In experiments on Ba2BiTaO6 (R-3), the band gap is 3.2 eV (film, 40 nm, optical absorption). We ran HSE06 on Ba2BiTaO6 in C2/m (-3% uniaxial strain along [010]) and found that its computed bandgap energy is 3.31 eV.